Computed values

With rSCAN, we obtain for Ti3W2Si3 [P63/mcm] a computed E_gap of 0.00 eV.
With SCAN, we obtain for the (110) surface of NaLiSe [F-43m] (9.2 Å film) (remark: doubtful: the cells may differ in a second way, such as a distortion that only some of them made, so their differences needn't come from the stated change) a valence band maximum below the vacuum level of 4.62 eV.
Experimentally, bulk PbSeO3 (P21/m) has a band gap of 3.17 eV. Calculations on a 2D slab of molybdomenite (PbSeO3) (1L) with HSE06@PBE yield a computed E_gap of 4.78 eV.
With DFT-PBE, we obtain for NbMo3Co8 [P-4m2] a volumetric mass density of 9.617 g/cc, a mean nearest-neighbour distance of 2.463 Å, a lattice parameter a of 4.701 Å, a c of 6.658 Å, a Nb–neighbour distance averaged over the 16 closest atoms of 2.806 Å and a Mo–neighbour distance averaged over the 16 closest atoms of 2.783 Å.
Calculations on Ga2BSb3 [Cc] with PET-MAD-S 1.6 (machine-learned potential) yield a cell volume per atom of 24.7 A^3/atom.
With DFT-PBE, we obtain for Cd substituting for In in InGaAlAs3 [P3m1] (1 in 4) a computed energy separation between the highest filled and lowest empty states of 0.000 eV and a computed largest gap near EF of 0.241 eV.
In the lab, WS2 (R3m) shows an electron affinity of 3.62 eV (film, 1 layer, inverse photoemission with UPS). Calculations on a 2D slab of WS2 [P63/mmc] (3 ML) with PBE+D3(BJ) yield an EA of 3.97 eV.
Calculations on a neutral Sn-on-Ge antisite in Sn2CGe [P-4m2] (32-atom cell, from the pure elements) with DFT-PBEsol (remark: doubtful: it includes the strain energy of another functional's geometry) yield an E_f of 0.68 eV.
With PBE+D3(BJ), we obtain for a sheet of In3GaSe4 an electron band mass of 0.17 m_0.
Calculations on 1T-TiSe2 with PBE+D3(BJ) yield a DOS near EF (about ±0.4 eV) of 0.320 states/eV per atom.
With DFT-PBEsol, we obtain for the (11-20) surface of ZrSiC2 [P3m1] (5.0 Å film) a mean nearest-neighbour distance of 1.948 Å, a slab thickness between the outermost nuclei of 3.710 Å and a minimum atomic pair distance r_min of 1.793 Å.
With DFT (LDA), we obtain for the (010) surface of Ge5STe4 [Cm] (6.1 Å slab) a valence band maximum below the vacuum level of 4.92 eV.
Measurements on MgGeN2 (Pna21) find a band gap of 4.28 eV (film, optical transmittance). Calculations on the (100) surface of orthorhombic MgGeN2 [Pna21] (8.3 Å film) with DFT-PBEsol yield a computed E_gap of 1.38 eV.
With DFT-PBEsol, we obtain for the (001) surface of TaVO5 [P21/m] (12.4 Å slab) a computed E_gap of 0.47 eV.
With PET-OMat-S+D3(BJ) (machine-learned potential), we obtain for Zn5S2SeTe2 [Imm2] a cell volume per atom of 23.4 A^3/atom.
Calculations on the (010) surface of HfZrSe4 [P21/m] (5.9 Å film) with DFT-PBEsol yield a valence band maximum below the vacuum level of 4.90 eV.
Calculations on the (11-20) surface of Cd3SSeTe [P3m1] (4.3 Å slab) with DFT-PBEsol yield a mean nearest-neighbour distance of 2.539 Å, a slab thickness between the outermost nuclei of 3.070 Å and a minimum atomic pair distance r_min of 2.445 Å.
Calculations on N substituting for O (3-fold site) in InAlO3 [Imma] (8.33% N) with DFT-PBE yield a total spin moment ms of the cell of 1 μB and a largest local spin magnetic moment μ_spin of 0.621 μB.
With HSE06@PBE, we obtain for the (100) surface of Ga3PAs2 [I-4m2] (4.0 Å slab) a valence band maximum below the vacuum level of 5.63 eV.
With r2SCAN+D3(BJ), we obtain for a neutral missing Hf atom (VHf) in Hf3SnSe8 [P-3m1] (36 atoms per supercell, pure elements as reference) an E_f of 8.22 eV.
Calculations on N on the O site (NO) (site 2 of 3) in Ta2O5 [Pmmn] (with 5% nitrogen) with r2SCANh yield a computed energy separation between the highest filled and lowest empty states of 0.879 eV, a total spin moment ms of the cell of 1 μB and a largest local spin magnetic moment μ_spin of 0.563 μB.
Calculations on F substituting for O in GeSiN2O [Cc] (1 in 6) with DFT-PBEsol yield a total spin moment ms of the cell of 1 μB and a largest local spin magnetic moment μ_spin of 0.217 μB.
With DFT-HSE06, we obtain for a neutral H interstitial in GeSi11 [C2] (36-atom cell) a computed largest gap near EF of 1.031 eV and a computed energy separation between the highest filled and lowest empty states of 0.000 eV.
Experiment gives BeO (P63mc) a band gap of 10.6 eV (wurtzite). With PW91, we obtain for wurtzite BeO [P63mc] a computed lowest direct band-gap energy E_dir of 7.662 eV.
With DFT-PBE, we obtain for the (0001) surface of Sc2O3 [P-3m1] (11.1 Å film) a valence band maximum below the vacuum level of 6.96 eV.
Calculations on a 2D slab of 1T-PtSe2 (2 ML) with PBE+D3(BJ) yield an EA of 4.56 eV.
With DFT (LDA), we obtain for Sc on the Hf site (ScHf) in C15 HfMo2 (with 25% scandium) a DOS near EF (about ±0.4 eV) of 0.658 states/eV per atom.
Calculations on Ta3W2C5 [Immm] with DFT-PBEsol yield a DOS near EF (about ±0.4 eV) of 0.386 states/eV per atom.
With B3LYP, we obtain for Ga on the Ge site (GaGe) (site 1 of 5) in Ge5SiN8 [Pm] (substituted fraction x = 1/10) (remark: doubtful: a missing or small moment may come from starting with too little spin, or none) a computed largest gap near EF of 3.127 eV, a total spin moment ms of the cell of 0.000 μB and a largest local spin magnetic moment μ_spin of 0.224 μB.
Calculations on SnMgO2 [P21/m] with DFT-r2SCAN (remark: doubtful: it includes the strain energy of another functional's geometry) yield a formation enthalpy of -2.03 eV atom⁻¹.
Calculations on the (11-20) surface of In2GaTe2Se [P3m1] (4.2 Å slab) with DFT-r2SCAN yield a DOS near EF (about ±0.2 eV) of 0.242 states/eV per atom.
Calculations on Ga on the Ge site (GaGe) in PtPdGeSi [Pmn21] (with 25% gallium) with LAK yield a DOS near EF (about ±0.4 eV) of 0.233 states/eV per atom.